crystal & space group & system & theory & result & measured \\
\hline
monoclinic Hf2TiN3 & No. 12 & - & PBEsol & lattice parameter a 5.411 Å; b lattice parameter 9.361 Å; c lattice constant 3.130 Å & - \\
β-SbO2 & C2/c & - & PBEsol & cell volume per atom 13 Å^3/atom & volume = 12.66 Å³/atom (diffraction) \\
monoclinic Sn3S5Se & No. 8 & 2D slab, thickness of 2 layers & PBE+D3(BJ) & cleaving energy 0.3 J m-2 & - \\
Mg2Pb & P-3m1 & neutral Mg interstitial, 27-atom cell & r2SCAN & N(E) within ~0.4 eV of EF 0.380 states/eV per atom & - \\